DFT results

RPA@r2SCAN gives fluorite-type platinum dialuminide in #225 a heat of formation of -0.90 eV atom⁻¹. As measured, it has a formation enthalpy of -252 kJ/mol, or -0.8706 eV/atom (quoted from the de Boer and Pretorius compilations).
PBEsol gives AlMo2Nb in #123 a calculated band gap of 0.00 eV.